Simulation summary

According to DFT-PBEsol, caesium iodate in R3m, No. 160 has a volume of 20 Å³/atom. Experiment gives CsIO3 (R3m) a volume of 20.37 Å³/atom (296 K, diffraction).
At the DFT-PBEsol level, the strontium niobium tin oxide Sr$_{2}$NbSnO$_{6}$ in I4/m, No. 87 shows a volume of 14 Å³/atom.
At the r2SCAN+rVV10 level, Zr3SSeTe4 in P3m1, trigonal (biaxial ε∥ = +2%, (0001) plane) shows a volume of 30 Å³/atom.
According to DFT-r2SCAN, Cd$_{7}$Se$_{4}$Te$_{3}$ in R3m, No. 160 has a volume of 25 Å³/atom.
According to TPSS, intermetallic Mo$_{2}$Ga in I4/mmm, No. 139 has a volume of 15 Å³/atom.
According to DFT-r2SCAN, the cesium silver carbide CsAgC$_{2}$ in P4$_{2}$/mmc, No. 131 has a volume of 30 Å³/atom.
According to optPBE-vdW, intermetallic RuPt$_{2}$Ag in P4/mmm, No. 123 has a volume of 16 Å³/atom.
According to DFT-HSE06, NbTaV in Imma has a volume of 17 Å³/atom.
According to DFT-r2SCAN, BeZnGe2P2As2 in P1 has a volume of 20 Å³/atom.
At the DFT-PBEsol level, the titanium molybdenum silicide Ti$_{3}$MoSi$_{2}$ in Cmmm, No. 65 shows a volume of 15 Å³/atom.
According to DFT-HSE06, the titanium gallium carbide Ti$_{6}$Ga$_{2}$C in P4/mmm, No. 123 (uniaxially strained by -2% along [001]) has a volume of 15 Å³/atom.
According to r2SCAN+rVV10, boron monophosphide in P6$_{3}$/mmc, No. 194 has a volume of 18 Å³/atom. Experimentally, BP (F-43m) has a volume of 11.77 Å³/atom (diffraction).
According to HSE06+D3(BJ), In3GaSe3S in Cm has a volume of 26 Å³/atom.
At the MACE-MPA-0 (machine-learned potential) level, manganese aluminum in Pm$\bar{3}$m, No. 221 (-1.6% (110) biaxial strain) shows a volume of 13 Å³/atom.
At the PET-OMat-S (machine-learned potential) level, ZrIr2Zn in P4/mmm (-1.5% biaxial strain in the (110) plane) shows a volume of 16 Å³/atom.
According to DFT (LDA), intermetallic WCoPt in Imm2, No. 44 (uniaxially strained by +1% along [010]) has a volume of 13 Å³/atom.
At the DFT-HSE06 level, the gallium aluminum antimonide Ga$_{2}$AlSb$_{3}$ in P3m1, No. 156 shows a volume of 29 Å³/atom.
According to DFT-r2SCAN, the nickel tin germanide Ni$_{4}$Sn$_{5}$Ge$_{3}$ in P$\bar{4}$3m, No. 215 has a volume of 18 Å³/atom.
According to PET-MAD-S 1.6+D3(BJ) (machine-learned potential), K$_{2}$S$_{2}$O$_{5}$ in P2$_{1}$/m, No. 11 (-0.75% (001) biaxial strain) has a volume of 17 Å³/atom. Experimentally, unstrained K2S2O5 (P21/m) has a volume of 17.50 Å³/atom (diffraction).
According to HISS, intermetallic Hg$_{4}$Ag$_{3}$ in I4/mmm, No. 139 has a volume of 20 Å³/atom.
According to DFT-PBEsol, aluminium thiophosphate in I$\bar{4}$, No. 82 (+0.5% (001) biaxial strain) has a volume of 22 Å³/atom. In experiments on unstrained AlPS4 (P222), the volume is 23.99 Å³/atom (diffraction).
According to EAM (force field), face-centered cubic gold (uniaxially strained by +0.75% along [111]) has a volume of 17 Å³/atom. Experiment gives unstrained Au (Fm-3m) a volume of 16.88 Å³/atom (293 K, diffraction).
According to r2SCAN+rVV10, Zr$_{2}$CO in R$\bar{3}$m, No. 166 (4 GPa) has a volume of 12 Å³/atom.
According to DFT-r2SCAN, AlB3Sb4 in R3m has a volume of 21 Å³/atom.
According to DFT-PBEsol, PtAlGe in F-43m has a volume of 17 Å³/atom.
According to DFT (LDA), intermetallic Cr$_{2}$Mn$_{3}$Al in P4/mmm, No. 123 (+3% (001) biaxial strain) has a volume of 11 Å³/atom.
According to MS0, the beryllium cadmium zinc telluride BeCd$_{2}$ZnTe$_{4}$ in R3m, No. 160 (+3% (0001) biaxial strain) has a volume of 31 Å³/atom.
According to DFT-HSE06, intermetallic Rh$_{7}$Ga in Fm$\bar{3}$m, No. 225 (uniaxially strained by +2.4% along [001]) has a volume of 14 Å³/atom.
At the MACE-MPA-0 (machine-learned potential) level, intermetallic Sc$_{2}$GaAl$_{3}$ in R$\bar{3}$m, No. 166 shows a volume of 18 Å³/atom.
At the AM05 level, intermetallic Ti$_{2}$Au in I4/mmm, No. 139 shows a volume of 17 Å³/atom.
At the DFT-r2SCAN level, w-boron nitride in P6$_{3}$mc, No. 186 (-0.5% (11$\bar{2}$0) biaxial strain) shows a volume of 6 Å³/atom. Experiment gives unstrained BN (F-43m) a volume of 5.91 Å³/atom (diffraction).
At the DFT-r2SCAN level, intermetallic CrIr$_{3}$ in Pm$\bar{3}$m, No. 221 (uniaxially strained by +1% along [111]) shows a volume of 14 Å³/atom.